crystal, symmetry, system, observed, method, atomic volume [Å³ per atom]
Al2CuAgTe4, "I-42m, #121", -, -, DFT (PBEsol), 28.3
Mo4TaNb, "Cmmm, #65", -, -, r2SCAN meta-GGA, 16.3
Al2InPAs2, "I-4m2, #119", -, -, DFT-LDA, 23.0
ZnHg3S2Se2, "Cmm2, #35", -, -, DFT (PBEsol), 25.3
Hf2Zr4B3C, C2, -, -, r²SCAN+SOC, 16.5
AgPd4Y, "F-43m, #216", -, -, WC, 17.1
SnGe7C2, I-4m2, -, -, DFT (PBEsol), 19.0
AlBN2, "Pm, #6", under an applied pressure of 2.5 GPa, -, rev-vdW-DF2, 9.3
FrCsAgTlCl6, F-43m, -, -, DFT (PBEsol), 28.9
GaZrSc2, "P4/mmm, #123", -, -, SevenNet-l3i5 (machine-learned potential), 22.1
yttrium monocarbide, "R-3m, #166", -, -, DFT (PBEsol), 15.8
PbTi8Ge3, "Imm2, #44", -, -, MACE-MPA-0 (machine-learned potential), 16.6
MoNi3Al2, P4/mmm, -, -, HSE06 hybrid DFT, 12.0
B2 PtSc, "Pm-3m, #221", -, volume = 17.45 Å³/atom (diffraction), DFT (PBEsol), 17.3
AlCuNiNb, "F-43m, #216", -, -, TPSS, 13.5
Zn2AuPtSr2Si4, "C222, #21", -, -, r2SCAN meta-GGA, 18.8
ZnHgCd2Se4, "Amm2, #38", -, -, PET-OMAD-S (machine-learned potential), 26.8
AlNbO4, P2/c, -, -, DFT-LDA, 9.9
β-germanium monotelluride, -, -, volume = 27.27 Å³/atom (diffraction), LAK, 28.5
InScNa2Cl6, "R3, #146", -, -, r²SCAN+SOC, 27.0
Ca2HfOS3, Immm, -, -, AM05, 20.6
AlCd3Ca, "I4mm, #107", under an applied pressure of 2 GPa, -, DFT (PBEsol), 22.5
MoTi2C, "C2/m, #12", -, -, rev-vdW-DF2, 13.1
ScLu2Li3Te6, "P-31m, #162", -, -, DFT-LDA, 24.8